Calculated properties

| crystal | space group | case | theory | remark | result | experimental value |
|---|---|---|---|---|---|---|
| Al3N2P | Imm2, #44 | - | PET-OMAD-S (machine-learned potential) | - | compression modulus 142 GPa | - |
| zinc-blende AsGa | - | - | LDA | - | computed bandgap 0.45 eV | band gap 1.43 eV (bulk) |
| ordered Ga0.5Al0.5N | R-3m, #166 | - | PBEsol | - | computed bandgap 2.30 eV | - |
| As2BGa | R3m, #160 | +2.4% biaxial strain in the (0001) plane | PBEsol | - | isotropic shear modulus μ (Hill approximation) 59.66 GPa; Young's modulus (Voigt–Reuss–Hill average) 142.8 GPa; elastic modulus C11 147.6 GPa; elastic modulus C12 34.62 GPa; elastic modulus C13 35.87 GPa | - |
| In2Ni | I4/mcm | on the lattice of Zr2Ni | PBE | doubtful | mean density of states in a window of roughly ±0.2 eV centred on EF 0.462 states/eV per atom | - |
| cubic AlAs | - | - | PBEsol | - | volumetric mass density 3.705 g/cm^3; avg. NN distance rNN 2.457 Å; cell parameter a 5.674 Å; mean bond length between the As site and its 4 nearest neighbours 2.457 Å | density 3.76 g/cm³ (cubic, 300 K), a = 5.661 Å (zincblende, 298 K) |
| cubic perovskite CsCaBr3 | Pm-3m | - | PBEsol | - | volumetric mass density 3.826 g/cm^3; avg. NN distance rNN 3.052 Å; cell parameter a 5.637 Å; mean bond length between the Br site and its 2 nearest neighbours 2.818 Å | a = 5.69 Å; CsCaBr3 (Pm-3m): density 3.72 g/cm³ (Eu2+-doped) |
| GeMgN2 | I-42d, #122 | - | HSE06@PBE | - | computed bandgap 3.91 eV | GeMgN2 (Pna21): band gap 4.28 eV (film, optical transmittance) |
| B3 BeS | - | - | GLLB-SC | - | conduction-band effective mass 0.37 m_e | - |
| TiCoCu2 | P4mm | - | EAM (force field) | doubtful: it relaxed to a cell whose proportions differ from the given one's by over 8% | frequency of the lowest Γ-point optical mode (negative values denote imaginary frequencies) 172.4 1/cm | - |
| ordered Sn0.25Si0.75 | P-4m2, #115 | -0.75% biaxial strain in the (001) plane | r2SCAN | - | cell parameter a 4.002 Å; lattice parameter c 5.787 Å; volumetric mass density 3.636 g/cm^3; avg. NN distance rNN 2.430 Å; minimum first-shell coordination distance d_min of Si 2.388 Å; maximum distance from Si to its first-shell neighbors 2.556 Å | - |
| B2 AlRu | - | at 10 GPa | r2SCAN | - | mean density of states in a window of roughly ±0.2 eV centred on EF 0.715 states/eV per atom; average Fermi velocity 6.086 10⁵ m/s; Drude plasma energy ħω_p averaged over directions 8.319 eV; product of resistivity and electron mean free path, averaged over directions 5.386 10⁻¹⁶ Ω m² | - |